Simulation summary

| compound | symmetry | case | functional | remark | result | observed |
|---|---|---|---|---|---|---|
| ordered ZnTe0.25Se0.75 | Cm, #8 | - | MACE-MPA-0 (machine-learned potential) | doubtful: this method may have relaxed the cell to another structure than the given one | bulk modulus 17 GPa | - |
| Al4RuAgCo4 | P2/m, #10 | - | GGA-PBEsol | - | energy of mixing from Co2AgAl2 and Co2RuAl2 in the R-3m structure 34.67 meV/atom; Poisson's ratio (Hill average) 0.333; longitudinal speed of sound in a polycrystal 5.859 km/s; transverse speed of sound in a polycrystal 2.935 km/s; elastic Debye temperature 418.1 K | - |
| GaNaAs | C2/m, #12 | under 3 GPa | r²SCAN | - | volume 21.6 Å³ per atom | - |
| Ti3Ge | Pm-3n, #223 | lattice fixed to that of Ti3Sn | revTPSS | - | calculated band gap 0.00 eV | - |
| CuYCaS3 | C2/m, #12 | - | GGA-PBEsol | - | energy of formation -1.66 eV per atom | - |
| Pb2CdMgAs4 | I-4, #82 | lattice fixed to that of MgCdPb2P4 | TASK | - | calculated smallest direct gap 0.429 eV | - |
| BeS | P-3m1 | - | rVV10 | - | calculated band gap 3.52 eV | BeS (F-43m): band gap = 5.5 eV |
| α-AuO2F6 | - | under 3 GPa | r2SCAN+D3(BJ) | - | net moment 0.11 μB per atom | - |
| ZrCa6Se8 | Fm-3m, #225 | -0.75% isotropic strain within the (001) plane | PET-MAD-S 1.6 (machine-learned potential) | without LO-TO splitting | top optical phonon 273 cm⁻¹ | - |
| BiSn2Hg2As3 | C2, #5 | - | GGA-PBEsol | - | density of states within about 0.4 eV of the Fermi level 0.134 states/eV per atom; energy of mixing from HgSnAs2 and HgSnBi2 in the I-42d structure 13.54 meV/atom | - |
| ordered Cs0.4Li0.6At | C2/m, #12 | +3.6% isotropic strain within the (100) plane | HISS+SOC | - | calculated smallest direct gap 3.100 eV | - |
| Ti3SnCGe3 | P3m1, #156 | - | rMS-RPBEl | - | calculated band gap 0.00 eV | - |
| InTaO4 | I41/a | - | r²SCAN | - | volume 11.4 Å³ per atom | InTaO4 (P2/c): volume = 11.98 Å³/atom (diffraction) |
| Ba4Se3Te | I4/mmm | - | r2SCAN+D3(BJ) | - | hole mass (harmonic mean over directions) 0.490 m_e | - |
| Al4N3P | Cm, #8 | - | r²SCAN | - | longitudinal speed of sound in a polycrystal 9.646 km/s; transverse speed of sound in a polycrystal 5.476 km/s; elastic Debye temperature 779.7 K | - |
| CdMg2I6 | C2/m, #12 | - | HSE06+D3 | - | volume 36.1 Å³ per atom | - |
| ZnAg2SiS4 | I-4, #82 | under uniaxial strain of +0.8% in the [110] direction | r²SCAN | - | calculated band gap 2.11 eV | unstrained ZnAg2SiS4 (monoclinic, Pc): band gap = 3.28 eV (direct) |
| ordered Mg0.5Hg0.5O | R-3m, #166 | - | GGA-PBEsol | - | mean electron mass 0.42 electron masses | - |
| Sr2MnTeO6 | I4/m | - | r²SCAN | not the ground state | largest spin moment on one atom 4.309 μB | - |
| MoRuCu | I4mm | - | GGA-PBEsol | - | resistivity times mean free path, ρλ (in the basal plane) 9.796 10⁻¹⁶ Ω m²; resistivity times mean free path, ρλ (along c) 13.77 10⁻¹⁶ Ω m² | - |
| AlTlZnSe3Te | P1, #1 | -1.5% isotropic strain within the (001) plane | GLLB-SC | - | calculated band gap 1.14 eV | - |
| AlInCu2SeS3 | P1, #1 | - | LDA | doubtful: it includes the strain energy of another functional's geometry | energy of formation -0.67 eV per atom | - |
| ZrGe2 | Fddd, #70 | - | r²SCAN | - | density 7.239 g/cm³; mean distance to the nearest neighbour 2.733 Å; lattice constant a 5.257 Å; lattice constant b 9.003 Å; lattice constant c 9.168 Å; mean distance from the Ge site to its 10 nearest neighbours 2.907 Å | - |
| AlInSc2N4 | P4mm, #99 | - | HISS | - | mean electron mass 0.34 electron masses | - |